NaO₃Ti₂ (P3̄m1, No. 164), uniaxially strained by -2.4% along [112̄0]; PBE; mean lateral strain ε_lat 0.688 %
ScGe2SbS5 (P3m1); rev-vdW-DF2 (remark: doubtful); CBM effective mass 0.77 m_0
H₂ThV₂ (P6/mmm, No. 191); PET-OMat-S (machine-learned potential); lowest ω_opt(Γ) (< 0 if imaginary) 170.9 cm^-1
BGe₂V (P3m1, No. 156); PET-OMat-S (machine-learned potential); lowest ω_opt(Γ) (< 0 if imaginary) 129.0 cm^-1
MoN₃Zr₂ (P3̄m1, No. 164); PET-MAD-S 1.6 (machine-learned potential); volume per atom 11.5 A^3/atom
hexagonal-diamond Ge; PBE; Voigt–Reuss–Hill shear modulus 42.40 GPa; isotropic Young's modulus in the Voigt–Reuss–Hill (VRH) scheme 102.1 GPa; Poisson's ratio (Voigt–Reuss–Hill average) 0.204; empirical Vickers hardness estimate 6.403 GPa; polycrystalline P-wave velocity 4.782 km/s; shear sound speed (polycrystalline) 2.916 km/s; vs measured: Ge (Fd-3m): shear modulus = 55 GPa (polycrystal, 298 K), Young's modulus = 130 GPa, microindentation hardness = 7.644 GPa, longitudinal speed of sound = 5.18 km/s (293 K), transverse speed of sound = 3.26 km/s; Ge (phase not stated): Poisson's ratio = 0.279 (73 to 420 K)
Ge₃Sn (Fm3̄m, No. 225); PBEsol; volume per atom 20.3 A^3/atom
theta-Al₂O₃, uniaxially strained by +2% along [001]; PBEsol (remark: without LO-TO splitting); highest-frequency Γ mode without LO–TO splitting 797 cm^-1; vs measured: unstrained Al2O3 (corundum, R-3c): highest zone-centre phonon = 751 cm⁻¹ (ceramic, Raman backscattering)
Al₆AsSb₅ (Cm, No. 8); PET-MAD-S 1.6 (machine-learned potential); ΔEf -0.30 eV/atom
Ge₄S₂SeTe (Cm, No. 8), +3% strain along [001], no Poisson relaxation; PET-OMAD-S (machine-learned potential); strain energy Es 4.977 meV atom⁻¹; uniaxial normal stress (compression negative) 2.346 GPa
Ge₂SiSn (R3m, No. 160), +2.4% strain along [0001], no Poisson relaxation; PET-MAD-S 1.6 (machine-learned potential); strain energy Es 5.443 meV atom⁻¹; uniaxial normal stress (compression negative) 2.839 GPa
AgAu₃In₂ (C2/m, No. 12), 2 GPa; r²SCAN; volume per atom 19.2 A^3/atom
Se₃W (P4/ncc, No. 130), (001) biaxial strain, ε = -1.5%; PBE+D3(BJ); orientationally averaged effective hole mass (harmonic average) 0.625 m_0; strain energy Es 5.412 meV atom⁻¹; half-trace of the in-plane stress tensor (compression negative) -2.059 GPa
GaInN₂ (R3m, No. 160), uniaxially strained by -0.5% along [0001]; PBEsol; lattice constant a 3.354 Å; length of lattice vector c 16.46 Å; mass per unit volume 6.600 g/cm^3; average nearest-neighbor distance 1.990 Å; d_min(In–first shell) 2.104 Å; longest In bond length in the first coordination shell 2.162 Å
AlAsGaSb (R3m, No. 160), +1.5% shear, axes [11̄00] and [112̄0]; r²SCAN; calculated energy gap 0.77 eV
GeH₂O₄Pb (I4̄2d, No. 122); vdW-DF-cx; CBM effective mass 2.04 m_0